formula  space group  case  measured  functional  remark  result
Ta2WMoSi8(010) surface  Cmm2  4.0 Å film  -  PBE  -  average distance from each atom to its closest neighbor 2.512 Å; slab thickness between the outermost nuclei 2.504 Å; separation of the closest pair of atoms 2.467 Å
Ga4PAs3  R3m  Zn substitutional on Ga (Zn_Ga) (site 1 of 4), under -0.5% of biaxial strain in the (0001) plane ({111} on the underlying cubic axes), 1 in 16  Ga4PAs3 (alloy, F-43m): band gap 1.72 eV (film, photoluminescence)  PBE  -  calculated largest gap near EF 0.493 eV; calculated electronic gap between occupied and empty levels 0.000 eV
Mo2RuCo  P4/mmm  neutral Ru antisite on the Mo site (Ru_Mo), 32-atom cell  -  PBEsol  -  DOS near EF (about ±0.4 eV) 0.927 states/eV per atom
Li12Cl9IBr2  C2/m  -  -  HSE03  doubtful: it includes the strain energy of another functional's geometry  mixing energy relative to Li4Cl3Br and Li4Cl3I in the R-3m structure 1.178 meV/atom
TiVO4  Cmmm  neutral Ti vacancy, 24-atom cell, from the pure elements  -  PBEsol  -  E_form 7.94 eV
GeSi3  P3m1  -  -  MACE-MPA-0 (machine-learned potential)  -  volume per atom 21.2 Å^3/atom
TaNbC2  P3m1  Pb substitutional on Ta (Pb_Ta), 1 in 9  -  PW91  doubtful: it includes the strain energy of another functional's geometry  energy of substitution 4.57 eV
PbGeO2  Pc  -  -  rev-vdW-DF2  -  formation energy per atom -1.34 eV per atom
Ga3AlN4  P3m1  O substituting for N (site 3 of 4), 1 in 16  -  PBE  -  energy of substitution -0.77 eV
Sn2SeTe  R-3m  -  -  PBE  -  unit-cell parameter a 4.410 Å; unit cell dimension c 21.55 Å; density 6.093 g cm⁻³; average distance from each atom to its closest neighbor 3.083 Å; separation of the closest pair of atoms 3.049 Å
willemite-II Si3N4  I-43d  neutral Si vacancy defect (Vac_Si), 28-atom cell, N-rich  -  PBE  doubtful  E_form 7.76 eV
PbSe  Cmcm  freestanding sheet, 3 layers  -  LDA  -  energy of cleavage 0.47 J/m²